trigonal MoNbS3Se (P3m1), at 2 GPa
functional: r2SCAN+D3(BJ)
DOS near EF (about ±0.2 eV): 0.436 states/eV per atom

monoclinic C2Si9Sn (Cm)
functional: DFT-PBEsol
minimum distance from C to its nearest neighbors: 1.911 Å
longest C bond length in the first coordination shell: 2.182 Å

tetragonal CaO6SrTi2 (I-42m), +3% shear strain between [100] and [001]
functional: DFT-PBEsol
remark: doubtful
orientationally averaged effective hole mass (harmonic average): 2.218 mₑ

MnFe (Pm-3m), +3% uniaxial strain along [111], other dimensions held
functional: WC
magnetic moment: 1.5 μB per atom

monoclinic CsSrCl3 (cesium strontium chloride) (Cm), +0.75% uniaxial strain along [100]
functional: PBE0@PBE
calculated direct band gap: 7.345 eV

4H-SiC (P63mc), +1% biaxial strain in the (10-10) plane, other dimensions held
functional: GFN1-xTB (tight binding)
strain energy: 3.511 meV/atom
direction-averaged in-plane stress σip (positive for tension): 4.884 GPa

tetragonal BaSrTi2O6 (BST50) (P4mm)
functional: DFT-PBE
calculated Eg: 1.8 eV
observed: BaSrTi2O6 (alloy, Pm-3m): band gap 3.46 eV (film, optical absorption edge)

trigonal GaGe2SbTe5 (P3m1), -1.2% biaxial strain in the (0001) plane
functional: rev-vdW-DF2
out-of-plane strain normal to (0001): 1.297 %

cubic LaPtSb (F-43m)
functional: DFT-PBEsol
remark: doubtful: the gap is so narrow that the bands may be inverted
orientationally averaged effective hole mass (harmonic average): 0.071 mₑ

tetragonal F6KMg2Rb (P4/mmm)
functional: DFT-PBEsol
crystallographic density Dx: 3.649 g/cc
average nearest-neighbor distance: 2.173 Å
unit-cell parameter a: 4.028 Å
lattice constant c: 8.055 Å
⟨d⟩ from the Mg site to its 6 NNs: 2.014 Å

hexagonal HfN2W (P-6m2)
functional: DFT-PBEsol
volume per atom: 11 Å3/atom

Bi2O3 (Fd-3m)
functional: rev-vdW-DF2
formation enthalpy: -1.3 eV atom⁻¹
observed: Bi2O3 (P21/c): formation enthalpy -573.9 kJ/mol

trigonal Al3AsSb2 (P3m1), +1.5% biaxial strain in the (11-20) plane
functional: DFT-PBEsol
remark: doubtful: it includes the strain energy of another functional's geometry
strain energy: 11.39 meV/atom

trigonal GaNaOS (P3m1)
functional: PW91
remark: doubtful
Fermi-surface average of vF: 3.152 10⁵ m/s

hexagonal zinc telluride (P63mc)
functional: GW (G₀W₀@PBE)
calculated direct band gap: 2.285 eV
observed: ZnTe (P63mc): band gap 2.3 eV (nanostructure, micro-photoluminescence of single nanowires at room temperature)

tetragonal AsGa2P (P-4m2), +0.75% shear strain between [110] and [001]
functional: PW91
calculated Eg: 0.8 eV
observed: unstrained GaP0.5As0.5 (alloy, F-43m): band gap 2.05 eV

trigonal ReSe4Sn (P-3m1)
functional: rev-vdW-DF2
DOS near EF (about ±0.2 eV): 0.466 states/eV per atom
spin polarization P close to the Fermi level: 51.88 %
highest spin magnetic moment among all atomic sites: 0.869 μB

hexagonal BiBrMo (P-6m2)
functional: PET-OMat-S (machine-learned potential)
remark: doubtful: it includes the strain energy of another functional's geometry
formation enthalpy: 0.3 eV atom⁻¹

orthorhombic HfO6Sr2Ti (Amm2), +2.4% shear strain between [001] and [100]
functional: DFT-PBE
remark: doubtful
average electron effective mass: 2.89 mₑ

β-zirconium (Im-3m)
functional: revTPSS
DOS near EF (about ±0.2 eV): 1.749 states/eV per atom
Fermi-surface average of vF: 4.144 10⁵ m/s
E − E(P6/mmm): 88.83 meV/atom

hexagonal Al5AsC3 (P63mc)
functional: DFT-PBEsol
formation enthalpy: 0.0 eV atom⁻¹

I2SSb2Se, freestanding sheet, -3% biaxial strain in its plane
functional: r2SCAN+D3(BJ)
electron affinity χ: 4.3 eV

monoclinic MgGeO3 (magnesium metagermanate) (C2/m)
functional: DFT-PBE
orientationally averaged effective hole mass (harmonic average): 3.013 mₑ

CaPb3 (Pm-3m), on the lattice of LaPb3
functional: DFT-PBEsol
modulus of rigidity (Hill average): 18.19 GPa
E_VRH: 47.67 GPa
stiffness matrix element C11: 59.75 GPa
stiffness matrix element C12: 32.94 GPa
stiffness matrix element C44: 22.32 GPa
direction-averaged Drude plasma frequency: 4.619 eV

hexagonal TaC (tantalum carbide) (P63/mmc), started as NiAs type
functional: revPBE
volume per atom: 12 Å3/atom
observed: TaC (Fm-3m): volume 11.04 Å³/atom (diffraction)

rhombohedral CdPbS2 (R-3m)
functional: SevenNet-l3i5 (machine-learned potential)
volume per atom: 24 Å3/atom

tetragonal AuCd2 (I4/mcm)
functional: MACE-MPA-0 (machine-learned potential)
remark: doubtful: the cell is unstable against strain in DFT
modulus of rigidity (Hill average): 6.74 GPa
E_VRH: 19.51 GPa
stiffness matrix element C11: 66.66 GPa
stiffness matrix element C12: 65.37 GPa
stiffness matrix element C13: 46.39 GPa
stiffness matrix element C33: 100.4 GPa

orthorhombic KO6ScSn2 (Pmm2)
functional: MACE-MPA-0 (machine-learned potential)
volume per atom: 14 Å3/atom

SiO2 (P6222), -2% biaxial strain in the (10-10) plane
functional: rVV10
calculated Eg: 5.3 eV
observed: unstrained SiO2 (quartz, P3121): band gap 9.0 eV (approximate)

Al4S3Se3 (P2/m)
functional: r2SCAN+D3(BJ)
formation enthalpy: -1.1 eV atom⁻¹

rhombohedral GeSb2Te4 (GST124) (R-3m), +1% biaxial strain in the (10-10) plane
functional: DFT-PBEsol
volume per atom: 29 Å3/atom

cubic AgBiCuNi (F-43m), on the lattice of AgCuNiSn
functional: DFT-r2SCAN
DOS near EF (about ±0.2 eV): 0.304 states/eV per atom
Fermi-surface average of vF: 7.566 10⁵ m/s
highest spin magnetic moment among all atomic sites: 0.000 μB